With LDA (VWN), we obtain for monoclinic Al₂WVNb₂ [C2/m, No. 12] a mean density of states in a window of roughly ±0.4 eV centred on EF of 0.796 states/eV per atom.
With DFT (PBEsol), we obtain for tetragonal Zn₃MgBa₄Ge₄ [I-42m, No. 121] a mean density of states in a window of roughly ±0.4 eV centred on EF of 0.206 states/eV per atom.
Calculations on monoclinic Au₄Cr [C2/m, No. 12] with HSEsol yield a mean density of states in a window of roughly ±0.4 eV centred on EF of 0.251 states/eV per atom and a max. atomic spin moment ms of 4.045 μB. In the lab, Au4Cr (Au4X structure, I4/m) shows an ordered moment of 3.2 μB (for Cr, literature magnetic measurement).
With DFT-LDA, we obtain for trigonal VZr₄HfN₆ [P3m1, No. 156] (remark: not the ground state; doubtful) a mean density of states in a window of roughly ±0.4 eV centred on EF of 0.460 states/eV per atom.
With N12, we obtain for Sc6CoNi3Zn2 [I4mm] a mean density of states in a window of roughly ±0.4 eV centred on EF of 0.723 states/eV per atom and an excess enthalpy over a mechanical mixture of P4/mmm Sc₃Co₂Zn and P4/mmm Sc₃Ni₂Zn of -0.043 meV per atom.
With DFT (r2SCAN), we obtain for Mg2Zn4TeSSe4 [C2/m] a mean density of states in a window of roughly ±0.4 eV centred on EF of 0.135 states/eV per atom.
Calculations on monoclinic PtBa₄P [P2/m, No. 10] with WC yield a mean density of states in a window of roughly ±0.4 eV centred on EF of 0.740 states/eV per atom.
Calculations on monoclinic AuAg₃Ba₄Sb₄ [C2, No. 5] with DFT (PBEsol) yield a mean density of states in a window of roughly ±0.4 eV centred on EF of 0.251 states/eV per atom and an excess enthalpy over a mechanical mixture of I41md BaAgSb and I41md BaAuSb of 0.801 meV per atom.
With DFT (r2SCAN), we obtain for monoclinic InNi₂F₈ [C2/m, No. 12] (with the lattice vectors of Pd₂InF₈) a mean density of states in a window of roughly ±0.4 eV centred on EF of 0.285 states/eV per atom, a spin polarization P close to the Fermi level of -82.74 % and a max. atomic spin moment ms of 1.988 μB.
Calculations on SrCu3Ag2 [Imm2] with DFT (r2SCAN) yield a mean density of states in a window of roughly ±0.4 eV centred on EF of 0.382 states/eV per atom, a highest Γ-point phonon frequency of the simulation cell of 232.3 cm⁻¹ and an excess enthalpy over a mechanical mixture of F-43m SrAg₅ and F-43m SrCu₅ of 61.21 meV per atom.
Calculations on rhombohedral Au₃Ag₃O₄ [R-3m, No. 166] with SCAN+rVV10 yield a mean density of states in a window of roughly ±0.4 eV centred on EF of 0.463 states/eV per atom and an excess enthalpy over a mechanical mixture of R-3m Au₃O₂ and R-3m Ag₃O₂ of -3.180 meV per atom.
Calculations on güggenite (Cu₂MgO₃) with AM05+U (remark: doubtful: a missing or small moment may come from starting with too little spin, or none) yield a mean density of states in a window of roughly ±0.4 eV centred on EF of 0.328 states/eV per atom.